We ran DFT (r2SCAN) on CsCl-type USb and found that its elastic constant C12 is 60.43 GPa, its elastic constant C44 is 29.17 GPa, its largest spin moment on one atom is 2.720 μB, its Poisson's ratio (Hill average) is 0.336, its longitudinal speed of sound in a polycrystal is 3.276 km/s and its transverse speed of sound in a polycrystal is 1.628 km/s. As measured, USb (rock-salt, Fm-3m) has an ordered moment of 2.82 μB (for U, neutron scattering).

We ran SOGGA on Fe3As in No. 221 and found that its elastic constant C12 is 72.22 GPa, its elastic constant C44 is 40.68 GPa, its largest spin moment on one atom is 2.049 μB, its Poisson's ratio (Hill average) is 0.399, its longitudinal speed of sound in a polycrystal is 3.297 km/s and its transverse speed of sound in a polycrystal is 1.351 km/s.

When PdNi2Al in P4/mmm is calculated with DFT (r2SCAN), the elastic constant C12 is 167.0 GPa, the elastic constant C13 is 155.8 GPa, the elastic constant C33 is 264.4 GPa, the elastic constant C44 is 128.2 GPa, the largest spin moment on one atom is 0.431 μB and the Poisson's ratio (Hill average) is 0.303.

We ran DFT-PBEsol on HfCo3 in No. 221 and found that its elastic constant C12 is 168.9 GPa, its elastic constant C44 is 116.2 GPa, its largest spin moment on one atom is 0.984 μB, its Poisson's ratio (Hill average) is 0.319, its longitudinal speed of sound in a polycrystal is 5.128 km/s and its transverse speed of sound in a polycrystal is 2.646 km/s.

We ran DFT-PBEsol on MnZn in No. 123 and found that its elastic constant C12 is 52.36 GPa, its elastic constant C13 is 108.5 GPa, its elastic constant C33 is 151.5 GPa, its elastic constant C44 is 115.5 GPa, its largest spin moment on one atom is 2.833 μB and its Poisson's ratio (Hill average) is 0.279. Experiment gives Mn0.50Zn0.50 (alloy, β1, CsCl type, Pm-3m) an ordered moment of 3.4 μB (for Mn, canted, total Mn moment, neutron diffraction).

When Mn2CoGe in No. 123 is calculated with rVV10, the elastic constant C12 is 141.7 GPa, the elastic constant C13 is 136.0 GPa, the elastic constant C33 is 283.0 GPa, the elastic constant C44 is 118.0 GPa, the largest spin moment on one atom is 2.239 μB and the magnetocrystalline anisotropy (positive for an easy axis) is 0.072 meV/atom.

When Y2CoCu in No. 123 is calculated with DFT (r2SCAN) (remark: not the ground state), the elastic constant C12 is 43.55 GPa, the elastic constant C13 is 48.04 GPa, the elastic constant C33 is 131.1 GPa, the elastic constant C44 is 39.48 GPa, the largest spin moment on one atom is 1.457 μB and the Poisson's ratio (Hill average) is 0.271.

We ran DFT (r2SCAN) on Cr3Sn in No. 223 (remark: doubtful) and found that its elastic constant C12 is 150.9 GPa.

We ran DFT-PBEsol on TiIrCoCu in No. 216 (on the lattice of TiIrCoAl) and found that its elastic constant C12 is 180.8 GPa, its elastic constant C44 is 103.5 GPa, its largest spin moment on one atom is 0.634 μB and its Poisson's ratio (Hill average) is 0.391.

When Gd2C in No. 166 is calculated with DFT (r2SCAN), the elastic constant C12 is 37.05 GPa, the elastic constant C13 is 19.05 GPa, the elastic constant C33 is 64.16 GPa, the elastic constant C44 is 14.27 GPa, the largest spin moment on one atom is 7.176 μB and the Poisson's ratio (Hill average) is 0.270.

When SnFe3 in Pm-3m is calculated with DFT (LDA), the elastic constant C12 is 170.0 GPa, the elastic constant C44 is 107.3 GPa, the largest spin moment on one atom is 2.147 μB, the Poisson's ratio (Hill average) is 0.343, the longitudinal speed of sound in a polycrystal is 5.511 km/s and the transverse speed of sound in a polycrystal is 2.697 km/s. Measurements on SnFe3 (P63/mmc) find an ordered moment of 2.2 μB (for Fe, saturation magnetisation).

When MnRhCoGe in F-43m is calculated with DFT-PBEsol, the elastic constant C12 is 186.0 GPa, the elastic constant C44 is 110.2 GPa, the largest spin moment on one atom is 3.342 μB, the Poisson's ratio (Hill average) is 0.337, the longitudinal speed of sound in a polycrystal is 5.823 km/s and the transverse speed of sound in a polycrystal is 2.887 km/s.

When CrAl in No. 221 is calculated with DFT (r2SCAN) (remark: not the ground state), the elastic constant C12 is 85.02 GPa, the elastic constant C44 is 139.9 GPa, the largest spin moment on one atom is 2.867 μB, the Poisson's ratio (Hill average) is 0.184, the longitudinal speed of sound in a polycrystal is 7.500 km/s and the transverse speed of sound in a polycrystal is 4.668 km/s.

We ran DFT-PBEsol on URh2Si2 in No. 129 and found that its elastic constant C12 is 143.7 GPa, its elastic constant C13 is 157.5 GPa, its elastic constant C33 is 279.5 GPa, its elastic constant C44 is 64.25 GPa, its Poisson's ratio (Hill average) is 0.354 and its longitudinal speed of sound in a polycrystal is 5.116 km/s.

We ran DFT-PBEsol on TiCrIrZn in No. 216 and found that its elastic constant C12 is 159.0 GPa, its elastic constant C44 is 131.8 GPa, its largest spin moment on one atom is 2.809 μB, its magnetocrystalline anisotropy (positive for an easy axis) is 0.000 meV/atom, its magnetocrystalline anisotropy per volume (positive for an easy axis) is 0.000 MJ/m³ and its orbital moment of the most magnetic element is 0.044 μB.

We ran BEEF-vdW on L12 Ni3Al and found that its elastic constant C12 is 143.5 GPa, its elastic constant C44 is 125.8 GPa, its largest spin moment on one atom is 0.259 μB, its Poisson's ratio (Hill average) is 0.294, its longitudinal speed of sound in a polycrystal is 6.197 km/s and its transverse speed of sound in a polycrystal is 3.346 km/s. As measured, Ni3Al (Pm-3m) has a C12 of 148.6 GPa (cubic, single crystal), a C44 of 125 GPa (quoted from Yoo), an ordered moment of 0.075 μB (cubic Cu3Au type (L1_2), for Ni, magnetisation) and a Poisson's ratio of 0.3 (L1_2).

We ran DFT-PBEsol on MoPt3 in No. 221 and found that its elastic constant C12 is 223.2 GPa, its elastic constant C44 is 136.6 GPa, its largest spin moment on one atom is 1.219 μB, its Poisson's ratio (Hill average) is 0.323, its longitudinal speed of sound in a polycrystal is 4.769 km/s and its transverse speed of sound in a polycrystal is 2.437 km/s.

We ran DFT (LDA) on Fe2CoGe in No. 216 and found that its elastic constant C12 is 224.2 GPa, its elastic constant C44 is 143.7 GPa, its largest spin moment on one atom is 2.488 μB, its magnetocrystalline anisotropy (positive for an easy axis) is 0.000 meV/atom, its magnetocrystalline anisotropy per volume (positive for an easy axis) is 0.000 MJ/m³ and its orbital moment of the most magnetic element is 0.047 μB.

When TiTaNbCo in No. 216 (on the lattice of TiTaMoCo) is calculated with DFT (r2SCAN), the elastic constant C12 is 117.5 GPa, the elastic constant C44 is 60.43 GPa, the largest spin moment on one atom is 0.607 μB, the Poisson's ratio (Hill average) is 0.323, the longitudinal speed of sound in a polycrystal is 5.129 km/s and the transverse speed of sound in a polycrystal is 2.623 km/s.

We ran DFT-PBEsol on Fe2CoNi in No. 123 and found that its elastic constant C12 is 133.0 GPa, its elastic constant C13 is 182.9 GPa, its elastic constant C33 is 256.2 GPa, its elastic constant C44 is 139.4 GPa, its largest spin moment on one atom is 2.511 μB and its Poisson's ratio (Hill average) is 0.323.

When MgMnIrPt in F-43m is calculated with DFT-PBEsol (remark: not the ground state), the elastic constant C12 is 158.8 GPa, the elastic constant C44 is 122.8 GPa, the largest spin moment on one atom is 3.466 μB, the Poisson's ratio (Hill average) is 0.317, the longitudinal speed of sound in a polycrystal is 4.588 km/s and the transverse speed of sound in a polycrystal is 2.376 km/s.

When Fe3Si in Fm-3m is calculated with rVV10, the elastic constant C12 is 174.0 GPa, the elastic constant C44 is 144.4 GPa, the largest spin moment on one atom is 2.466 μB and the Poisson's ratio (Hill average) is 0.299. Experiment gives it a C12 of 156 GPa (single crystal, 293 K, ultrasonic), a C44 of 135 GPa (single crystal, 293 K, ultrasonic) and an ordered moment of 1.2 μB (for Fe).

When 1T-MnTe2 is calculated with r2SCAN+rVV10, the elastic constant C12 is 22.99 GPa, the elastic constant C13 is 25.34 GPa, the elastic constant C33 is 39.82 GPa, the elastic constant C44 is 9.31 GPa, the largest spin moment on one atom is 3.677 μB and the Poisson's ratio (Hill average) is 0.330. In experiments on MnTe2 (pyrite, Pa-3), the ordered moment is 5 μB (for Mn).

When ErNiAs in No. 216 is calculated with DFT-PBEsol, the elastic constant C12 is 62.80 GPa, the elastic constant C44 is 32.48 GPa, the largest spin moment on one atom is 2.687 μB, the Poisson's ratio (Hill average) is 0.321, the longitudinal speed of sound in a polycrystal is 4.155 km/s and the transverse speed of sound in a polycrystal is 2.131 km/s.